Calculated properties

According to PBE, tetragonal K4OI2 (I4/mmm, tetragonal) ((100)-plane biaxial strain: -1%) has a c of 17.56 Å, a ρ of 2.821 g/cm³, an average nearest-neighbor distance of 2.902 Å, a minimum distance from I to its nearest neighbors of 3.605 Å, a longest I–neighbour distance in the first coordination sphere of 3.780 Å and an out-of-plane strain normal to (100) of 0.491 %.
According to CHGNet 0.3.0 (machine-learned potential), tetragonal calcium disilicide has a mean atomic volume of 20.8 Å3/atom. When CaSi2 (P-3m1) is measured, the volume is 22.25 Å³/atom (diffraction).
At the PBEsol level, calcite-type vanadium borate shows a near-Fermi-level density of states (DOS, window half-width ≈ 0.2 eV) of 0.400 states/eV per atom, a DOS spin polarization near EF of 100 % and a largest atomic spin magnetic moment of 1.896 μ_B.
According to PBE+D3(BJ), TaWS2Se2 (P3m1) (+1.5% biaxial strain in the (0001) plane) has a near-Fermi-level density of states (DOS, window half-width ≈ 0.2 eV) of 0.432 states/eV per atom, an E_strained − E_unstrained of 6.272 meV/atom and a mean in-plane stress σ∥ (positive = tensile) of 3.554 GPa.